Computed values

HgMg5S2Se2Te2 in P1 by DFT-PBEsol -> E_form -1.0 eV atom⁻¹
Cu8Ni2IrCo in I4/mmm by DFT-PBEsol -> B_0 197 GPa
Ag3Sb in Pmmn by HISS+SOC -> average DOS within approximately ±0.2 eV of the Fermi level 0.110 states/eV per atom
VCdMgO4 in Cm by DFT-HSE06 -> E_form -2.1 eV atom⁻¹
Bi2Zn2RbCs in P-3m1 by DFT-r2SCAN -> E_form -0.4 eV atom⁻¹
tungsten diphosphide in C2/m, +3% [100] uniaxial strain, lateral dimensions fixed by DFT-r2SCAN (remark: without LO-TO splitting) -> highest Γ-point phonon frequency 441 1/cm; vs observed: unstrained WP2 (C2/m): highest zone-centre phonon = 508 cm⁻¹ (single crystal, Raman scattering)
Al2CuNi in P4/mmm by DFT-HSE06 -> θ_D^el 495.5 K
Al3BN2P2 in P-4m2 by vdW-DF-cx (remark: doubtful) -> harmonic mean of the directional hole effective masses 0.438 mₑ
MgNa2SiTe4 in I-42m, in the unit cell of Na2MgSiSe4 by TASK -> calculated E_gap 1.5 eV
Rb6OTe2 in Fm-3m by DFT-PBEsol -> average electron effective mass 0.25 mₑ
Bi4SnS7 in P-3m1 by r2SCAN+rVV10 -> lowest zone-center optical phonon frequency (negative if imaginary) 16.15 1/cm
LiInTe2 in P-3m1, +1.5% uniaxial strain along [11-20] by DFT-r2SCAN -> lowest zone-center optical phonon frequency (negative if imaginary) 81.85 1/cm
RhBaO6I in P312 by r2SCAN+D3(BJ) (remark: without LO-TO splitting) -> highest Γ-point phonon frequency 669 1/cm
Ta2Nb3VC3 in P3m1 by PET-OMAD-S (machine-learned potential) (remark: without LO-TO splitting) -> highest Γ-point phonon frequency 659 1/cm
TiTa2Nb3N6 in P3m1 by DFT (LDA) -> average DOS within approximately ±0.4 eV of the Fermi level 0.300 states/eV per atom
Nb2Ta2AsN3 in Pmm2, (001) in-plane biaxial strain of +1.6%, no out-of-plane cell relaxation by DFT-PBEsol -> lowest zone-center optical phonon frequency (negative if imaginary) 81.16 1/cm
ScBaSb in P4/nmm by SOGGA -> E_form -0.8 eV atom⁻¹
Zn4Cd2MgO7 in Cm, ε_biax = -1% in the (001) plane by PBE0 -> calculated E_gap 3.0 eV
ZnCdS2 in Pmn2_1 by DFT-r2SCAN -> lowest zone-center optical phonon frequency (negative if imaginary) 45.13 1/cm, mean phonon thermal conductivity κ_ph at a temperature of 300 K 9.549 W/m-K, average κ_L at 300 K (isotopically pure) 9.968 W/m-K
RbCdClBr2 in P21/m by r2SCAN+D3(BJ)-ATM -> E_form -1.7 eV atom⁻¹
Pt2Mo-type Ni2V in Immm, ε_biax = -1.6% in the (010) plane by MACE-MPA-0 (machine-learned potential) -> energy difference ΔE with respect to the unstrained lattice 4.054 meV/atom, avg. in-plane stress (+ = tension) -3.656 GPa
HgBe3S2Se2 in Pmm2 by evGW@r2SCAN -> calculated smallest valence-to-conduction band gap at the same k-point 3.041 eV
A15 trichromium silicide, ε_biax = -3.6% in the (001) plane by PET-OMat-S (machine-learned potential) -> energy difference ΔE with respect to the unstrained lattice 52.50 meV/atom, avg. in-plane stress (+ = tension) -21.76 GPa
Rb2TaNbO6 in Cm, on the lattice of K2TaNbO6 by DFT-HSE06 -> calculated E_gap 3.3 eV